Simulation summary

1. Nb (Im3̄m): PBE V/N 18 Å³ per atom [expt.: volume 18.56 Å³/atom (diffraction)]
2. HfZr3O8 (P2): r2SCAN (remark: doubtful) direction-averaged hole mass mh (harmonic mean) 2.639 m_e
3. W3MoO12 (Cm), -1.2% uniaxial strain along [100]: r2SCAN maximum distance from Mo to its first-shell neighbors 1.786 Å, mean transverse normal strain 0.446 %
4. romarchite (SnO): rev-vdW-DF2 unit-cell edge length a 3.846 Å, c lattice constant 4.845 Å, theoretical density 6.242 g/cc, mean nearest-neighbour (NN) spacing 2.246 Å [expt.: a = 3.81 Å (tP4), density 6.446 g/cm³ (tetragonal)]
5. ordered Cd₀.₅Hg₀.₅Cl₂ (C2/m): PBE+D3(BJ) CBM effective mass 0.42 m_e
6. BaSr₂Cr₂O₇ (I4/mmm): PBE+U largest atomic spin magnetic moment 2.270 Bohr magnetons
7. TaWCrP₃ (P3m1), with the lattice vectors of TaWMoP₃: PBE electronic density of states near the Fermi level (within about 0.2 eV) 0.602 states/eV per atom
8. AgSbOSe (P3m1): PBE+D3(BJ) (remark: doubtful: it includes the strain energy of another functional's geometry) heat of formation -0.1 eV atom⁻¹
9. Ge₅Sn (P2/m): LDA (remark: doubtful: it includes the strain energy of another functional's geometry) heat of formation 0.0 eV atom⁻¹
10. ordered HfTa₀.₅Nb₀.₅N₂ (P6̄m2), P6̄m2 atomic arrangement with 20% mixed pairs: PET-MAD-S 1.6 (machine-learned potential) V/N 11 Å³ per atom
11. Ba₂BiNbO₆ (P4/mmm), with the lattice vectors of Sr₂BiNbO₆: PBE electronic density of states near the Fermi level (within about 0.2 eV) 0.131 states/eV per atom
12. ordered Ga₀.₅Al₀.₅Sb (P4̄m2): PBE direction-averaged hole mass mh (harmonic mean) 0.098 m_e
13. GaAl₅As₆ (Pmm2), uniaxially strained by +1% along [010]: PBE0@PBE calculated energy gap 2.6 eV
14. TlInSSe (P4/mmm), at a pressure of 2 GPa: PBE calculated energy gap 0.0 eV
15. Sr₂CaMoO₆ (Fm3̄m): LDA incompressibility 143 GPa
16. CdSiAs₂ (P3m1), at a pressure of 2 GPa: LDA V/N 23 Å³ per atom